Simulation summary

Crystal	Space group	Case	Functional	Remark	Computed energy gap [eV]	experimental value
MgGeN₂	R3m	-	HSEsol	-	1.40	MgGeN2 (Pna21): band gap = 4.28 eV (film, optical transmittance)
MgSn₅As₄	P4̄2m	-	PBE	-	0.00	-
Cu₂Ti₃TeP₆O₂₄	R3	under biaxial strain of +3% in the (0001) plane	PBE0+D3(BJ)	-	3.08	-
ordered Hf₀.₂₅Ti₀.₇₅O₂	Cm	(010)-plane biaxial strain: +2.4%, cell clamped out of plane	PBEsol	-	2.80	-
Nb2TiVSi4	Pmm2	-	r2SCAN	-	0.00	-
Sc4IrCuAl2	R-3m	+1% biaxial strain in the (0001) plane	PBEsol	-	0.00	-
corundum-type In2O3	R-3c	+3% shear strain between [1-100] and [0001]	r2SCAN	-	1.77	unstrained In2O3 (corundum type, R-3c): band gap = 3.0 eV (approximate)
Ta₃VO₁₀	Amm2	constrained to the Ta₃NbO₁₀ lattice	PBEsol0	-	3.65	-
orthorhombic CaF₂	-	-	PBE	-	7.45	CaF2 (Fm-3m): band gap = 12.5 eV
TiNiGe	Pnma	-	r2SCAN	-	0.00	-
In3GaTe4	P3m1	-	PBE+D3(BJ)	doubtful: the gap is so narrow that the bands may be crossed or inverted	0.14	-
Zr₃SSe₂Te₃	-	two-dimensional crystal	PBEsol	-	0.00	-
1T-SnSe₂	P3̄m1	under uniaxial strain of -2.25% in the [11̄00] direction	HSE06@PBE	-	0.81	SnSe2 (P-3m1): band gap = 1.0 eV (n-type)
ZrSnS₂Se₂	P3m1	-	B3LYP	-	1.69	-
GaAl₂NP₂	P3m1	-	PBE0	-	1.51	-
CoPtSi4	P4/mmm	-	LAK	-	0.00	-